Q: What does DFT (PBE) give for Nb4C3N (Pm-3m)?
A: The volume is 11 Å³ per atom.

Q: What does PET-MAD-S 1.6+D3(BJ) (machine-learned potential) give for HfSSe (P3m1)?
A: The volume is 24 Å³ per atom.

Q: What does DFT (LDA) give for ScInGa₄Al₆N₁₂ (P1)?
A: The volume is 11 Å³ per atom.

Task: estimate the PET-OMAD-S (machine-learned potential) result for PbSiC₂ (R3m).
Answer: volume 14 Å³ per atom

Task: estimate the PET-OMat-S (machine-learned potential) result for MoTi (Pm-3m).
Answer: volume 16 Å³ per atom

Q: What does DFT (PBE) give for AlGaAs₂ (P4/mmm)?
A: The volume is 19 Å³ per atom.

Task: estimate the DFT (r2SCAN) result for vacancy-ordered double perovskite Rb₂PtI₆.
Answer: volume 41 Å³ per atom
In experiments on it, the volume is 39.20 Å³/atom (diffraction).

Q: What does DFT (PBE) give for AlGa3As2N2 (Fmm2)?
A: The volume is 17 Å³ per atom.

Task: estimate the vdW-DF-C09 result for α-TiNBr (Pmmn).
Answer: volume 18 Å³ per atom
In the lab, it shows a volume of 18.26 Å³/atom (diffraction).

Task: estimate the DFT (PBEsol) result for In₂AlGaSn₈P₄ (P-6m2).
Answer: volume 23 Å³ per atom

Task: estimate the PBE+D3(BJ) result for SnMoS4 (Cm).
Answer: volume 20 Å³ per atom

Q: What does DFT (PBE) give for MgH2MoO5 (P-1)?
A: The volume is 12 Å³ per atom.
Experimentally, it has a volume of 11.79 Å³/atom (diffraction).

Q: What does PBE+D3(BJ) give for ZnPS₃ (C2/m)?
A: The volume is 19 Å³ per atom.

Task: estimate the PET-OMat-S (machine-learned potential) result for Ga2Al2P3N (I-42m).
Answer: volume 18 Å³ per atom

Task: estimate the MACE-MPA-0 (machine-learned potential) result for Ta₂As₃P (C2/m).
Answer: volume 18 Å³ per atom

Q: What does DFT (PBEsol) give for beta-Ge₃N₄?
A: The volume is 12 Å³ per atom.

Q: What does DFT (PBE) give for TaNbO₅ (Pmc2₁)?
A: The volume is 18 Å³ per atom.

Q: What does DFT (PBEsol) give for CdZnSn₂O₆ (R3)?
A: The volume is 12 Å³ per atom.

Q: What does DFT (LDA) give for Al₂Ga₂P₃As (Cm)?
A: The volume is 21 Å³ per atom.

Q: What does DFT (PBEsol) give for IrNiGe₂ (P2₁/m)?
A: The volume is 14 Å³ per atom.

Task: estimate the PET-OMAD-S (machine-learned potential) result for GePb3C3Sn (Cm).
Answer: volume 20 Å³ per atom

Task: estimate the DFT (PBE) result for SnWO₅ (Pm).
Answer: volume 14 Å³ per atom

Q: What does MACE-MPA-0 (machine-learned potential) give for K₃TaSb₂O₉ (Cmmm)?
A: The volume is 13 Å³ per atom.

Q: What does PBE+D3(BJ) give for Bi2SeTe2 (R3m)?
A: The volume is 31 Å³ per atom.

Task: estimate the MACE-MPA-0 (machine-learned potential) result for InAl₂P₃ (Cmc2₁).
Answer: volume 23 Å³ per atom

Task: estimate the SevenNet-l3i5 (machine-learned potential) result for Hf₂NbN₃ (Immm).
Answer: volume 11 Å³ per atom

Q: What does DFT (r2SCAN) give for Y₃In₃AlGaN₈ (Cm)?
A: The volume is 13 Å³ per atom.

Q: What does DFT (PBEsol) give for cubic AlP?
A: The volume is 20 Å³ per atom.

Task: estimate the DFT (PBEsol) result for ilmenite-type LiNbO₃.
Answer: volume 11 Å³ per atom
Measurements on it find a volume of 11.26 Å³/atom (diffraction).

Q: What does rev-vdW-DF2 give for Pb₂Zr₂Se₅S (Pm)?
A: The volume is 27 Å³ per atom.

Q: What does DFT (PBE) give for LaScY₂O₆ (R3)?
A: The volume is 15 Å³ per atom.

Q: What does PET-OMAD-S (machine-learned potential) give for TiMoAl₆ (C2/m)?
A: The volume is 15 Å³ per atom.